DFT results

[PBEsol] orthorhombic MgN2Si (Pna2_1): cell length a = 5.276 Å, cell parameter along the b axis = 6.470 Å, length of lattice vector c = 4.994 Å [observed: a = 5.271, b = 6.469, c = 4.984 Å (10 K, time-of-flight neutron powder diffraction, on the paper's own axes)]
[PBEsol] HfO9Sr3Ti2 (Cmmm), Bi_Ti, substituted fraction x = 1/4: cell length a = 5.651 Å, cell parameter along the b axis = 17.24 Å, length of lattice vector c = 4.045 Å, average nearest-neighbor distance at the 6-coordinate dopant site = 2.172 Å, change in cell volume per atom = 5.279 %
[PBE+D3(BJ)] SSe3Sn2 (P-3m1), Cl_Se (site 3 of 3), 5.56% Cl doping: cell length a = 3.806 Å, length of lattice vector c = 23.83 Å, average nearest-neighbor distance at the 3-coordinate dopant site = 2.803 Å, change in cell volume per atom = 0.432 %
[PBE] YB4 (P4/mbm): cell length a = 7.098 Å, length of lattice vector c = 4.017 Å, D_calc = 4.337 g/cc, average nearest-neighbor distance ⟨dNN⟩ = 1.901 Å, smallest interatomic separation = 1.631 Å [observed: a = 7.09, c = 4.01 Å (tetragonal D1e), density 4.36 g/cm³ (tetragonal, theoretical density)]
[PBE] LaRu2Si2 (I4/mmm), Au_Ru, substituted fraction x = 1/10: cell length a = 4.221 Å, length of lattice vector c = 10.11 Å, average nearest-neighbor distance at the 4-coordinate dopant site = 2.536 Å, change in cell volume per atom = 0.409 %
[PBEsol] Ba2O3Zn (C2/c): cell length a = 5.826 Å, cell parameter along the b axis = 11.38 Å, length of lattice vector c = 12.56 Å [observed: a = 5.833, b = 11.376, c = 12.585 Å (cell quoted from Z. Anorg. Allg. Chem. 612, on the paper's own axes)]
[PBE] Sb2SnTe4, ultrathin sheet: cell length a = 4.370 Å, thickness between the outermost atoms = 11.14 Å
[r²SCAN+D3(BJ)] AlCl3 (C2/m): cell length a = 5.912 Å, cell parameter along the b axis = 10.23 Å, length of lattice vector c = 6.111 Å, D_calc = 2.524 g/cc, average nearest-neighbor distance ⟨dNN⟩ = 2.317 Å, lattice parameter β (conventional cell) = 108.4 ° [observed: a = 5.914, b = 10.234, c = 6.148 Å (diffraction structure refinement, on the paper's own axes), density 2.4 g/cm³ (293 K, from specific gravity)]